First-principles data

formula & symmetry & case & theory & cell volume per atom [A^3/atom] & measured \\
\hline
Au8O3S & P-42m & -0.8% biaxial strain in the (001) plane & PBEsol & 19 & - \\
SnSiO4 & Cmmm & - & BLYP & 10 & - \\
Zr$_{2}$WMo$_{3}$N$_{6}$ & P3m1, no. 156 & +1% (11$\bar{2}$0) biaxial strain & PET-OMat-S (machine-learned potential) & 11 & - \\
ZrGeO$_{4}$ (zirconium orthogermanate) & Cmmm, no. 65 & at 1.5 GPa & PW91 & 11 & ZrGeO4 (I41/a) at ambient pressure: volume 10.41 Å³/atom (diffraction) \\
face-centered cubic platinum & - & - & PBEsol & 15 & volume 15.08 Å³/atom (diffraction) \\
BaGe (barium monogermanide) & Cmcm, no. 63 & - & PBE & 34 & volume 32.45 Å³/atom (diffraction) \\
HfNbN$_{2}$ & P4/mmm, no. 123 & - & PBEsol & 11 & - \\
Ge$_{4}$SSe$_{2}$Te & Pm, no. 6 & +1% (001) biaxial strain & rev-vdW-DF2 & 25 & - \\
ordered GaP$_{0.5}$Sb$_{0.5}$ & P$\bar{4}$m2, no. 115 & - & MACE-MPA-0 (machine-learned potential) & 25 & - \\
Sn$_{3}$PbGe$_{4}$Si$_{4}$ & Cm, no. 8 & - & PBEsol & 26 & - \\
Ba$_{2}$TiPbO$_{6}$ & P4/mmm, no. 123 & - & vdW-DF-cx & 14 & - \\
Li$_{2}$Cr$_{3}$O$_{7}$ & P2$_{1}$/m, no. 11 & - & PBE+U & 11 & - \\